{"formula": "SrGa2In2", "sg": "Imm2", "case": "-0.8% biaxial strain parallel to (010)", "xc": "PBEsol", "DOS within ~0.2 eV of E_F [states/eV per atom]": 0.315}
{"formula": "ReCl6", "sg": "R-3", "case": "at 2 GPa", "xc": "r2SCAN+rVV10", "magnetization M [μ_B/atom]": 0.14}
{"formula": "HfZr2NbO8", "sg": "P-4m2", "xc": "MACE-MPA-0 (machine-learned potential)", "formation enthalpy [eV per atom]": -3.29}
{"formula": "Fe7Ni", "sg": "P-6m2", "xc": "PBEsol", "DOS within ~0.2 eV of E_F [states/eV per atom]": 1.244, "spin polarization near the Fermi level [%]": -4.36, "maximum atom-resolved spin moment [Bohr magnetons]": 1.006}
{"formula": "VRuB", "sg": "Pmma", "xc": "PBE", "length of lattice vector a [angstrom]": 10.60, "lattice parameter b [angstrom]": 2.954, "unit-cell parameter c [angstrom]": 6.218}
{"formula": "NbSnTe4", "sg": "P-3m1", "xc": "PBEsol", "DOS within ~0.4 eV of E_F [states/eV per atom]": 0.621}
{"formula": "In4HfZrSi2O14", "sg": "Cm", "xc": "PBE", "formation enthalpy [eV per atom]": -2.32}
{"formula": "Ni2CuSn", "sg": "F-43m", "xc": "PBEsol", "wavenumber of the lowest-lying optical phonon at the Brillouin zone centre (negative if imaginary) [cm-1]": 158.7}
{"formula": "Cr2Mn2C", "sg": "P4/mmm", "xc": "PBE", "formation enthalpy [eV per atom]": 0.08}
{"formula": "Ag5In4Sn", "sg": "Cm", "case": "-2% biaxial strain parallel to (010)", "xc": "r2SCAN", "volume per atom [Å³/atom]": 21.4}
{"formula": "TiHf3C3N", "sg": "R3m", "case": "+2% biaxial strain parallel to (0001)", "xc": "PBE", "length of lattice vector a [angstrom]": 3.292, "unit-cell parameter c [angstrom]": 31.08, "mass per unit volume [g/cc]": 10.82, "mean distance to the closest neighbouring atom [angstrom]": 2.271, "shortest Ti–neighbor distance in the first coordination shell [angstrom]": 2.243, "maximum first-shell bond length around titanium [angstrom]": 2.288}
{"formula": "zincblende BP", "experiment": "bulk modulus = 179 GPa (cubic zinc-blende, single crystal, 300 K, single-crystal synchrotron XRD in diamond anvil cell)", "xc": "PET-OMAD-S (machine-learned potential)", "incompressibility [GPa]": 160}
{"formula": "K4CoZn3F12", "sg": "Cmmm", "xc": "PBE+U", "volume per atom [Å³/atom]": 14.1}
{"formula": "Cs3CdCl5", "sg": "I4/mcm", "xc": "HSE06@PBE", "calculated energy gap [eV]": 5.00}
{"formula": "GeSe", "case": "nanosheet, ε_biax = -0.5% in plane", "xc": "PBE+D3", "remark": "doubtful", "electron affinity χ [eV]": 2.96}
{"formula": "HfNb2WN4", "sg": "Pmm2", "case": "+0.5% biaxial strain parallel to (001)", "xc": "PBEsol", "DOS within ~0.2 eV of E_F [states/eV per atom]": 0.205, "strain-induced change in total energy [meV per atom]": 1.018, "mean in-plane stress σ_∥ (positive = tensile) [GPa]": 3.307}